DFT results

- KInO (potassium indium oxide) (C2/m): HSE06 calculated minimum direct band gap 1.43 eV
- K2MoO4(CO2) (C2): r2SCAN E<sub>f</sub> -1.97 eV atom⁻¹
- intermetallic LiGa<sub>2</sub> (Pmma): r2SCAN magnetization M 0.00 Bohr magnetons per atom
- lead diiodide (PbI<sub>2</sub>) (Pnma): r²SCAN+rVV10 E<sub>f</sub> -0.71 eV atom⁻¹; vs experimental value: PbI2 (P-3m1): formation enthalpy = -175.5 kJ/mol (standard enthalpy quoted from a thermochemical table)